Simulation summary

r²SCAN+U predicts that BaMnO2 (space group R-3m) has a formation enthalpy of -2.19 eV per atom.
r2SCAN meta-GGA gives EuTiTaO6 (space group P312) a formation enthalpy of -3.25 eV per atom.
r2SCAN meta-GGA predicts that Li3Be2B (space group R-3m) has a formation enthalpy of 0.07 eV per atom.
PET-OMat, harmonic, on a structure that the potential relaxed and DFT didn't predicts that Cu2MnO4 (space group Imma) has a lowest zone-center optical phonon frequency (MLIP, imaginary shown as negative) of 123 cm^-1, a MLIP highest zone-center phonon frequency without the non-analytical correction of 570 cm^-1, a MLIP-predicted frequency of the softest cell-doubling mode (negative for an unstable mode) of 56 cm^-1, a most negative phonon frequency (MLIP, 0 if no imaginary modes) of 0 cm^-1, a phonon ω_max (MLIP) of 570 cm^-1 and a MLIP-predicted mean phonon wavenumber of 314 cm^-1.
r2SCAN meta-GGA gives WRu2Zn (space group Fm-3m) a mass density of 13.36 g/cm3, a cohesive energy (E_coh) of 5.68 eV per atom and a total density of states (TDOS) at E_F of 0.11 per eV per atom.
PET-OMat predicts that CeTh2O6 (space group P-3m1) (temperature: 2400) has a mean linear thermal expansion coefficient from 300 to 2400 K by molecular dynamics with a universal interatomic potential of 17.0 ppm/K.
r²SCAN+rVV10 predicts that InP (indium phosphide) (space group P42/mnm) has a volume per atom of 26.9 Å³/atom. Measurements on InP (F-43m) find a volume of 25.03 Å³/atom (diffraction).
r2SCAN meta-GGA gives ilmenite-type zinc metatitanate (space group R-3) a volume per atom of 10.3 Å³/atom.
r2SCAN meta-GGA predicts that SrHgO2 (space group R-3m) has a magnetic moment of 0.00 μ_B/atom.
r2SCAN meta-GGA gives UCuAs2 (space group P4/nmm) a mass density of 9.87 g/cm3 and a cohesive energy (E_coh) of 4.45 eV per atom. In experiments on it, the density is 10.04 g/cm³ (tetragonal).
r²SCAN+U predicts that ilmenite cobalt(II) titanate has a mass density of 4.96 g/cm3 and an E_compound − E_competing phases of -1 meV/atom. Experiment gives CoTiO3 (R-3) a density of 4.986 g/cm³ (X-ray).
r2SCAN meta-GGA predicts that KAlS2 (space group P212121) has a mass density of 2.15 g/cm3, an E_compound − E_competing phases of 68 meV/atom and a cohesive energy (E_coh) of 4.05 eV per atom.